First-principles data

| compound | symmetry | case | measured | functional | remark | result |
|---|---|---|---|---|---|---|
| GdAsSO2 | Cm | - | - | DFT (PBEsol) | - | largest spin moment on one atom 6.673 μB |
| CeAu₆Si₂ | #123 | - | - | hybrid DFT (HSE06) | - | largest spin moment on one atom 0.978 μB |
| L12 Ni₃In | - | AFM stacking of FM (111) layers | - | DFT (r2SCAN) | - | largest spin moment on one atom 0.007 μB |
| UNCl | P4/nmm | +1% uniaxial strain along [001] | - | hybrid DFT (HSE06) | - | largest spin moment on one atom 1.574 μB |
| NiAg₂CuO₄ | #10 | - | - | DFT (r2SCAN) | - | largest spin moment on one atom 0.864 μB |
| wurtzite MnTe | - | - | MnTe (hexagonal NiAs type, P63/mmc): ordered moment = 4.8 μB (for Mn, neutron diffraction) | hybrid DFT (HSE06) | not the ground state | largest spin moment on one atom 4.532 μB |
| CuNb₂O₆ | #136 | - | - | LDA+U | - | largest spin moment on one atom 0.682 μB |
| NiAlCl₆ | #12 | biaxial ε∥ = +4.5%, (100) plane | - | r2SCAN+rVV10 | - | largest spin moment on one atom 0.904 μB; energy relative to the unstrained cell 23.18 meV/atom; mean in-plane stress, positive in tension 3.821 GPa |
| Sr2VNbO6 | C2/m | spins alternating (001) planes | - | hybrid DFT (HSE06) | - | largest spin moment on one atom 1.512 μB |
| Na2RuBr6 | R-3 | - | - | revTPSS | - | largest spin moment on one atom 1.423 μB |
| Rb₂AgCrI₆ | #164 | - | - | hybrid DFT (HSE06) | - | largest spin moment on one atom 3.235 μB |
| Eu₂H₃Cl | #164 | biaxial ε∥ = +0.8%, (0001) plane | - | DFT (PBEsol) | - | largest spin moment on one atom 6.649 μB; energy relative to the unstrained cell 0.669 meV/atom; mean in-plane stress, positive in tension 0.904 GPa |
| BaSrLa₂CoTe₂O₁₂ | #146 | - | - | DFT (r2SCAN) | - | largest spin moment on one atom 2.633 μB |
| cubic perovskite TlNiF₃ | - | - | - | r2SCAN+rVV10 | not the ground state | largest spin moment on one atom 1.790 μB |
| Cs₂NpCl₆ | #225 | - | - | DFT (r2SCAN) | - | largest spin moment on one atom 3.096 μB |
| FeZn6 | Fm-3m | +1% biaxial strain in the (111) plane | - | DFT (r2SCAN) | doubtful | largest spin moment on one atom 2.145 μB |